Computed values

Sn2Ag5Pd (#25) / PET-OMat-S (machine-learned potential) (remark: without LO-TO splitting) / highest-frequency Γ mode without LO–TO splitting: 150 cm-1
ZrS2, sheet, +2% biaxial strain in its plane / MACE-MPA-0 (machine-learned potential) (remark: without LO-TO splitting) / highest-frequency Γ mode without LO–TO splitting: 299 cm-1
TlBr, two-dimensional (2D) nanosheet / LDA (remark: without LO-TO splitting) / highest-frequency Γ mode without LO–TO splitting: 120 cm-1
Al3P2As (#156) / PBEsol (remark: without LO-TO splitting) / highest-frequency Γ mode without LO–TO splitting: 439 cm-1
In3Ag2Au (#42) / MACE-MPA-0 (machine-learned potential) (remark: without LO-TO splitting) / highest-frequency Γ mode without LO–TO splitting: 164 cm-1
ZnCd2O3 (#187) / SevenNet-0 (machine-learned potential) (remark: without LO-TO splitting) / highest-frequency Γ mode without LO–TO splitting: 457 cm-1
V3TaN4 (#25) / SevenNet-0 (machine-learned potential) (remark: without LO-TO splitting) / highest-frequency Γ mode without LO–TO splitting: 557 cm-1
wurtzite CdTe (#186) / r2SCAN (remark: without LO-TO splitting) / highest-frequency Γ mode without LO–TO splitting: 142 cm-1; vs lab value: CdTe (F-43m): highest zone-centre phonon = 141 cm⁻¹ (Raman scattering)
Ca2RuPbO6 (P4/mmm) / MACE-MPA-0 (machine-learned potential) (remark: without LO-TO splitting) / highest-frequency Γ mode without LO–TO splitting: 767 cm-1
AlInSc4N6 (#12), under uniaxial strain of -1% in the [001] direction / r2SCAN (remark: without LO-TO splitting) / highest-frequency Γ mode without LO–TO splitting: 703 cm-1
MgPbSSe (#123) / SevenNet-l3i5 (machine-learned potential) (remark: without LO-TO splitting) / highest-frequency Γ mode without LO–TO splitting: 186 cm-1
GeTiO3 (P4mm) / revPBE+U (remark: without LO-TO splitting) / highest-frequency Γ mode without LO–TO splitting: 852 cm-1
CdSiN2 (#156) / PET-OMAD-S (machine-learned potential) (remark: without LO-TO splitting) / highest-frequency Γ mode without LO–TO splitting: 1064 cm-1
Co3Rh (#65) / MACE-MPA-0 (machine-learned potential) (remark: without LO-TO splitting) / highest-frequency Γ mode without LO–TO splitting: 242 cm-1
Pb2CdSeTe2 (#156) / PBE (remark: without LO-TO splitting) / highest-frequency Γ mode without LO–TO splitting: 137 cm-1
MnZnTiO4 (Imma) / SevenNet-0 (machine-learned potential) (remark: without LO-TO splitting) / highest-frequency Γ mode without LO–TO splitting: 603 cm-1
Sn6O (P-31m) / GFN1-xTB (tight binding) (remark: without LO-TO splitting) / highest-frequency Γ mode without LO–TO splitting: 357 cm-1
Co3IrGeSi3 (#146), at 2.5 GPa / SevenNet-l3i5 (machine-learned potential) (remark: without LO-TO splitting) / highest-frequency Γ mode without LO–TO splitting: 403 cm-1
Al5B2P7 (#160) / PET-OMAD-S (machine-learned potential) (remark: without LO-TO splitting) / highest-frequency Γ mode without LO–TO splitting: 703 cm-1
Mg6SeTe5 (Cmmm), +1.6% biaxial strain in the (001) plane / PBEsol (remark: without LO-TO splitting) / highest-frequency Γ mode without LO–TO splitting: 211 cm-1
NbHfN2 (#187) / SevenNet-l3i5 (machine-learned potential) (remark: without LO-TO splitting) / highest-frequency Γ mode without LO–TO splitting: 716 cm-1
InSe (I4/mcm) / vdW-DF-C09 (remark: without LO-TO splitting) / highest-frequency Γ mode without LO–TO splitting: 227 cm-1; vs lab value: InSe (γ (3R), R3m): highest zone-centre phonon = 225 cm⁻¹ (single crystal, A1 nonpolar mode, Raman scattering)
TiZrPb2O6 (#8) / PBEsol (remark: without LO-TO splitting) / highest-frequency Γ mode without LO–TO splitting: 715 cm-1
B32 ZnLi / LDA (remark: without LO-TO splitting) / highest-frequency Γ mode without LO–TO splitting: 468 cm-1
HfSSe (#156) / rev-vdW-DF2 (remark: without LO-TO splitting) / highest-frequency Γ mode without LO–TO splitting: 295 cm-1
SnTiS3Se (#156) / PET-OMat-S+D3(BJ) (machine-learned potential) (remark: without LO-TO splitting) / highest-frequency Γ mode without LO–TO splitting: 348 cm-1
half-Heusler SnAuSc (#216) / PBEsol (remark: without LO-TO splitting) / highest-frequency Γ mode without LO–TO splitting: 202 cm-1
Ge3Si (#187), under uniaxial strain of +3% in the [0001] direction / Tersoff (force field) (remark: without LO-TO splitting) / highest-frequency Γ mode without LO–TO splitting: 422 cm-1
Ba2SeI2 (#72) / PBE (remark: without LO-TO splitting) / highest-frequency Γ mode without LO–TO splitting: 163 cm-1
AlSc3N4 (#65) / LDA (remark: without LO-TO splitting) / highest-frequency Γ mode without LO–TO splitting: 709 cm-1
AlTiBi2O6 (#123) / SevenNet-l3i5 (machine-learned potential) (remark: without LO-TO splitting) / highest-frequency Γ mode without LO–TO splitting: 718 cm-1
rock-salt RbH / PBEsol (remark: doubtful; without LO-TO splitting) / highest-frequency Γ mode without LO–TO splitting: 431 cm-1